Compound; Space group; Method; Remark; Result; lab value
zvyagintsevite (Pd3Pb); -; rev-vdW-DF2; -; lattice constant a 4.080 Å; a = 4.021 Å (Cu3Au type, alloy in Pd3Pb + Pd3Pb2 two-phase field, X-ray diffraction)
olivine-type Mg2GeSe4; -; HSE06+D3; -; "lattice constant a 13.231 Å; lattice constant b 7.690 Å; lattice constant c 6.254 Å"; -
Fe3Al (triiron aluminide); Fm-3m; GGA-PBE; -; lattice constant a 5.740 Å; a = 5.78 Å (DO3, quoted for 25-35 at.% Al)
Ba2 Cu1 O6 Te1; C2/m; BEEF-vdW; it relaxed far from the starting structure; "lattice constant a 10.780 Å; lattice constant b 5.747 Å; lattice constant c 10.277 Å; cell angle β 105.66 degrees"; -
RbH2PO4 (rubidium dihydrogen phosphate); I-42d; PBE+D3; -; "lattice constant a 7.579 Å; lattice constant c 7.289 Å"; a = 7.607, c = 7.299 Å (neutron diffraction)
NbS2Cl2; C2/m; rev-vdW-DF2; -; "lattice constant a 6.248 Å; lattice constant b 11.116 Å; lattice constant c 6.660 Å; cell angle β 110.88 degrees"; a = 6.278, b = 11.091, c = 6.693 Å (crystal structure determination, on the paper's own axes)
hexagonal Mn3Ge; P63/mmc; GGA-PBE; -; "lattice constant a 5.155 Å; lattice constant c 4.219 Å"; a = 5.347 Å (D0_19, composition Mn3.4Ge)
Cd1 Cs1 Se3 Tb1; Cmcm; GGA-PBE; -; "lattice constant a 4.314 Å; lattice constant b 16.374 Å; lattice constant c 11.228 Å"; a = 4.261, b = 15.832, c = 11.11 Å (153 K, diffraction, on the paper's own axes)